Calculated properties

At the r2SCAN level, TaVO5 (space group Pmm2) shows a volume per atom of 13.0 Å³ per atom. Experimentally, TaVO5 (Pnma) has a volume of 16.19 Å³/atom (diffraction).

At the EAM (force field) level, CsCl-type MgAg (-0.75% (111) biaxial strain) shows a volume per atom of 19.5 Å³ per atom. In the lab, unstrained MgAg (Pm-3m) shows a volume of 18.00 Å³/atom (diffraction).

According to vdW-DF, BaPdNiAs2 (space group I-4m2) (+1% (110) biaxial strain) has a volume per atom of 23.2 Å³ per atom.

According to MACE-MPA-0 (machine-learned potential), TaW (space group R-3m) has a volume per atom of 17.0 Å³ per atom.